{"formula": "monoclinic MgO6Sb2", "sg": "C2/m", "xc": "optB88-vdW", "ΔH_f [eV atom⁻¹]": -1.81, "measured": "MgO6Sb2 (P42/mnm): formation enthalpy = -1733 kJ/mol, or -1.996 eV per atom (at 298 K, from the Gibbs energy and entropy)"}
{"formula": "monoclinic Bi2CsRbS4", "sg": "C2", "xc": "rev-vdW-DF2", "ΔH_f [eV atom⁻¹]": -0.84}